DFT results

Compound	Symmetry	System	Method	Remark	Cell volume per atom [Å^3/atom]	measured
orthorhombic copper germanium selenide	No. 44	-1% biaxial strain parallel to (001)	DFT-r2SCAN	-	21.4	unstrained Cu2GeSe3 (Cc): volume 21.48 Å³/atom (293 K, diffraction)
stannite BeCu2Se4Sn	No. 121	-	r2SCAN+SOC	-	21.5	-
orthorhombic Pb2S3Sn	No. 59	-	DFT-PBEsol	-	25.1	-
cubic Ga7Hg	No. 225	-	HSE12	-	19.2	-
orthorhombic Ge2SiSn	No. 31	-	DFT (LDA)	-	23.8	-
RuWP2	P63/mmc	-	DFT-HSE06	-	14.1	-
tetragonal FeGe3La	No. 107	-	optB88-vdW	-	19.8	volume 19.01 Å³/atom (295 K, diffraction)
monoclinic AsBi2Lu4P	No. 10	-	DFT-r2SCAN	-	25.5	-
orthorhombic sulfuryl chloride (SO2Cl2)	No. 43	-	HSE06+D3	doubtful: it relaxed to a cell whose proportions differ from the given one's by over 8%	22.3	-
tetragonal platinum(II) sulfide (PtS)	No. 84	+1.5% biaxial strain parallel to (001)	GFN1-xTB (tight binding)	-	18.0	unstrained PtS (P42/mmc): volume 18.36 Å³/atom (diffraction)
orthorhombic AlGeSc2Si	No. 44	-	r2SCAN+SOC	-	18.0	-
Mo4CuPt3	Amm2	-	r2SCAN+SOC	-	14.8	-